DFT results

Formula & Symmetry & System & experiment & Method & Result \\
\hline
intermetallic FeIr8 & #139 & (1 0 0) surface & - & DFT (r2SCAN) & workfunction 4.93 eV \\
KNa2CoV2O8 & P-3m1 & - & - & r2SCAN+rVV10 & heat of formation -2.27 eV/atom \\
Ca6Pb2ON & Fm-3m & (331) surface & - & DFT (r2SCAN) & E_surf 1.02 J/m^2 \\
Be5STe4 & #4 & - & - & an optimally tuned hybrid (PBE-based) & tuned SR EXX fraction 37.0 %; spread of the WF selected for tuning 2.90 Å² \\
NiNbVO6 (nickel niobium vanadium oxide) & #12 & (1 0 -1) surface & - & DFT (r2SCAN) & E_surf 0.83 J/m^2 \\
intermetallic LiCu2Al & #194 & - & - & DFT (r2SCAN) & magnetic moment 0.00 μ_B/atom \\
downeyite (selenious anhydride) & - & - & volume = 14.65 Å³/atom (173 K, diffraction) & r2SCAN+rVV10 & average volume per atom 14.5 Å³ per atom \\
intermetallic Pt2Au4Ga & #123 & - & - & DFT (r2SCAN) & heat of formation -0.22 eV/atom \\
zirconium(II) iodide & #31 & temperature: 900, bands: hse06, carriers: holes, doping: 19 & - & AMSET without the carriers' screening of phonons (r2SCAN's bands fitted to HSE06's, with spin-orbit coupling) & AMSET thermopower at 900 K for 10¹⁹ cm⁻³ hole doping 210 μV/K; p-type PF_max (AMSET, 900 K) 13.4 μW/(cm K²); peak thermoelectric power factor (PF) for holes along the most favorable axis calculated with AMSET at 900 K 33.8 μW/(cm K²); p-type power factor anisotropy at 900 K (AMSET, best-axis peak over worst-axis value at the same doping) 14.7; dimensionless figure of merit at 900 K, optimized over hole concentration, for an assumed phonon thermal conductivity 0.93 \\
ZnRu2Te5 & Imm2 & - & - & r2SCAN+rVV10 & bulk modulus 88 GPa \\
B2NiO6Pd & #148 & (10-14) surface & - & r2SCAN+U & E_surf 1.17 J/m^2 \\
LiTi3N4 (lithium titanium nitride) & #221 & - & - & DFT (r2SCAN) & ρ 4.72 g cm⁻³; decomposition energy (negative if stable) 65 meV atom⁻¹; cohesive energy per atom 6.01 eV/atom; DOS(E_F) 0.14 per eV per atom \\
HgZnBe2S4 (mercury zinc beryllium sulfide) & #121 & (1 0 2) surface & - & DFT (r2SCAN) & ionization potential 6.26 eV \\
YWN3 & Pnma & temperature: 300 & - & Boltzmann equation in PET-MAD, on a structure that the potential relaxed and DFT didn't & relative coherence contribution to the lattice thermal conductivity at 300 K (BTE, machine-learned potential) 5.59 %; τ_4ph⁻¹/τ_tot⁻¹ for heat-carrying phonons at T = 300 K (machine-learned potential, Boltzmann equation) 8.8 %; phonon mean free path at 50% cumulative lattice thermal conductivity at 300 K (BTE, machine-learning potential) 50.9 nm; a-axis lattice thermal conductivity at 300 K (BTE, machine-learned potential) 5.05 W/mK; κ_lat along the b axis at 300 K from the phonon Boltzmann equation with a machine-learned potential 6.63 W/mK; lattice contribution to the c-axis thermal conductivity at 300 K from Boltzmann transport theory with a machine learning potential (MLP) 3.06 W/mK \\
Be38HfLi4Lu2Pt9 & #44 & - & - & DFT (r2SCAN) & bulk modulus 147 GPa \\
BCNb2 & #63 & spin-orbit: if heavy & - & anisotropic Eliashberg theory in r2SCAN & anisotropic Eliashberg T_c (r2SCAN, with any spin-orbit correction) 7.4 K \\